Simulation summary

Mg12Ag2AlGa in Cmmm
functional: PET-OMat-S (machine-learned potential)
V/N: 21 A^3/atom

ordered Cd₀.₂Zn₀.₈Se₀.₂Te₀.₈ in Imm2
functional: r2SCAN+rVV10
V/N: 28 A^3/atom

Mg2YAsO6 in R3, R3 order with 23% unlike pairs
functional: HSE06
V/N: 11 A^3/atom

cesium hexachlorotantalate in F4̄3m
functional: HSE06
remark: doubtful
V/N: 37 A^3/atom

NiAgPd₂In₂ in P3m1, +1% (112̄0) biaxial strain
functional: r2SCAN
V/N: 16 A^3/atom

Ga₆NP₄As in P3m1
functional: BEEF-vdW
V/N: 20 A^3/atom

AlAs in Pa-3
functional: PBEsol
V/N: 21 A^3/atom
observed: AlAs (F-43m): volume 22.67 Å³/atom (diffraction)

TiCo₄Al₃ in I4/mmm, 12 GPa
functional: r2SCAN
V/N: 11 A^3/atom

AgCuZnGeTe₄ in I4̄, +2% (001) biaxial strain
functional: SOGGA
V/N: 28 A^3/atom

KScS₂ in P6₃/mmc
functional: PBEsol
V/N: 22 A^3/atom
observed: KScS2 (R-3m): volume 22.76 Å³/atom (292 K, diffraction)

Cu₄Ge in P4/nbm
functional: PBEsol+SOC
remark: doubtful: it relaxed to a cell whose proportions differ from the given one's by over 8%
V/N: 13 A^3/atom

L12 TiPt₃, -1% axial strain in the [001] direction
functional: PET-OMAD-S (machine-learned potential)
V/N: 15 A^3/atom
observed: unstrained TiPt3 (Pm-3m): volume 14.80 Å³/atom (diffraction)

potassium niobate in Pm3̄m, -0.5% axial strain in the [001] direction
functional: LDA
V/N: 12 A^3/atom
observed: unstrained KNbO3 (P4mm): volume 12.98 Å³/atom (diffraction)

W₂Pt₄Ni₃ in C2/m, +2.4% axial strain in the [100] direction
functional: PBEsol
V/N: 14 A^3/atom

Cs₂PdSe₂ in Immm
functional: PBEsol
V/N: 31 A^3/atom

Cd3ZnTe2Se2 in P1
functional: Stillinger-Weber (force field)
V/N: 29 A^3/atom

TaNO₂F₆ in C2/m
functional: r2SCAN+D3(BJ)
remark: doubtful
V/N: 13 A^3/atom

Al₃AuO₆ in P1̄, 6 GPa
functional: HSE06
V/N: 10 A^3/atom

Ni₂CuAl in P2/m
functional: EAM (force field)
remark: doubtful: it relaxed to a cell whose proportions differ from the given one's by over 8%
V/N: 12 A^3/atom

FeIr₂Ge in Fm3̄m
functional: LDA
V/N: 13 A^3/atom

barium hexafluorozirconate in Fm3̄m, -2.25% (110) biaxial strain
functional: HSE06
V/N: 24 A^3/atom
observed: unstrained BaZrF6 (Cmme): volume 15.02 Å³/atom (293 K, diffraction)

C₂₀H₈N₂S₄ in P2₁, 1.5 GPa
functional: HSE06+D3(BJ)
V/N: 11 A^3/atom
observed: C20H8N2S4 (P21) at ambient pressure: volume 12.16 Å³/atom (298 K, diffraction)

Al₅PBi₂Sb₂ in I4̄m2
functional: r2SCAN
V/N: 28 A^3/atom

triclinic tetrathiafulvalene (C₆H₄S₄)
functional: rVV10
V/N: 14 A^3/atom
observed: volume 14.46 Å³/atom (100 K, diffraction)

ordered Mg₀.₈₇₅Zn₀.₁₂₅ in P6̄m2
functional: BEEF-vdW
V/N: 22 A^3/atom

hexagonal gallium(III) sulfide in P6₁
functional: r2SCAN
V/N: 22 A^3/atom
observed: Ga2S3 (Cc): volume 21.34 Å³/atom (294 K, diffraction)

C15 CaPd₂ in Fd3̄m
functional: r2SCAN+rVV10
V/N: 19 A^3/atom

HfCoGe in Pnma, +1.2% (001) biaxial strain
functional: PBEsol
V/N: 15 A^3/atom

yttrium hexaboride in Pm3̄m, +2% (110) biaxial strain
functional: PET-OMat-S (machine-learned potential)
V/N: 10 A^3/atom

φ-AgIn2 in I4/mcm, +0.75% uniaxial strain along [001]
functional: HSE06
V/N: 23 A^3/atom
observed: unstrained AgIn2 (I4/mcm): volume 22.17 Å³/atom (diffraction)

BaPtZn₃ in Pm3̄m
functional: HSE06
V/N: 24 A^3/atom

Ti₄CoAg in P4/mmm
functional: mBEEF
V/N: 16 A^3/atom